First-principles data

* K3CdB5O10 in P2_1/c, monoclinic: DFT-LDA (remark: it relaxed far from the starting structure) atomic volume 12.7 Å³/atom; vs experimental value: volume = 13.75 Å³/atom (296 K, diffraction)